First-principles data

MgZn<sub>2</sub>O<sub>3</sub> (P3m1) was studied in WC, where its computed minimum direct band gap equals 1.172 eV. In experiments on MgZn2O3 (alloy, P63mc), the band gap is 3.99 eV (film, optical transmission).
CaBePH (P3m1) was studied in WC, where its computed minimum direct band gap equals 2.104 eV.
Tl<sub>2</sub>SnF<sub>2</sub>Cl<sub>4</sub> (C2/m) (-2% biaxial strain in the (001) plane) was studied in HSE06, where its computed minimum direct band gap equals 4.462 eV.
Within DD-RSH-CAM, Sr2AlNbO6 (Fm-3m) (+2.4% uniaxial strain along [111]) is found to have a computed minimum direct band gap of 5.827 eV.
CsKIn<sub>2</sub>O<sub>2</sub> (Cm) was studied in PBEsol, where its computed minimum direct band gap equals 1.262 eV.
FrAg<sub>2</sub>CuTe<sub>2</sub> (C2/m) was studied in PBEsol, where its computed minimum direct band gap equals 1.503 eV.
CoPSe (P21/c) was studied in TASK, where its computed minimum direct band gap equals 0.912 eV.
Ta<sub>2</sub>PdS<sub>6</sub> (C2/m) was studied in HSE06+D3(BJ) (remark: doubtful), where its computed minimum direct band gap equals 0.621 eV.
Within HSE06, Cs<sub>2</sub>CaZn<sub>2</sub>Te<sub>4</sub> (C2/m) is found to have a computed minimum direct band gap of 2.228 eV.
Within HSE06+D3(BJ), AuC<sub>2</sub>N<sub>3</sub> (Cmcm) is found to have a computed minimum direct band gap of 3.168 eV.
Within rVV10, C<sub>22</sub>H<sub>18</sub>O<sub>2</sub> (P-1) (at 1 GPa) is found to have a computed minimum direct band gap of 1.921 eV.
Within B3LYP, SrPb<sub>2</sub>SnTe<sub>3</sub>S (Pm) (-2% uniaxial strain along [100]) is found to have a computed minimum direct band gap of 1.761 eV.